Calculated properties

formula & space group & system & theory & remark & calculated electronic band gap [eV] & experimental value \\
\hline
CoFeMn₂ & Pmm2, #25 & -2% uniaxial strain along [001] & r²SCAN & doubtful & 0.00 & - \\
MgZnO2 & P4/mmm & - & GW (G0W0 from PBE) & - & 3.63 & Mg0.5Zn0.5O (alloy): band gap = 4.5 eV (film) \\
PdCa₄O₆ & R3̄c, #167 & - & r²SCAN & - & 2.19 & - \\
BiAl₂Ni₆Sb & Pmm2, #25 & - & PBEsol & - & 0.00 & - \\
ZnPbO2 & P4mm & - & LDA & doubtful: it relaxed to a cell whose proportions differ from the given one's by over 8% & 1.48 & - \\
SnSSe & C2/m, #12 & - & HSE06 & - & 1.39 & SnSSe (alloy, P-3m1): band gap = 1.59 eV (nanostructure, diffuse reflectance) \\
cubic HfO₂ & - & - & HSE06@PBE & - & 5.64 & HfO2 (phase not stated): band gap = 5.8 eV \\
ordered Hf₀.₂₅Ti₀.₇₅Si & Pm, #6 & Pm order with 30% unlike pairs & PBE & - & 0.00 & - \\